Calculated properties

## SnHfO4 [Cmmm], +1.6% biaxial strain in the (100) plane, {110} in the parent tetragonal cell
HSE06@PBE results
calculated largest gap near E_F: 3.755 eV
calculated HOMO-LUMO energy gap ΔE_HL: 3.755 eV

## ordered Mo0.5W0.5Se2 [P-3m1]
LDA results
calculated largest gap near E_F: 0.842 eV
calculated HOMO-LUMO energy gap ΔE_HL: 0.842 eV
observed: Mo0.5W0.5Se2 (monolayer, P63/mmc): optical gap 1.57 eV (monolayer, 300 K, photoluminescence)

## gamma-P3N5 [Imm2], Si-for-P substitution (5-fold site), 1 in every 12 substituted
PBEsol results
remark: doubtful: the k-points may have missed a band edge, or a crossing of bands
calculated largest gap near E_F: 2.571 eV
observed: P3N5 (amorphous): optical gap 5.1 eV (film, approximate value)

## In6P5As [C222]
HSE06 results
calculated largest gap near E_F: 1.187 eV
calculated HOMO-LUMO energy gap ΔE_HL: 1.187 eV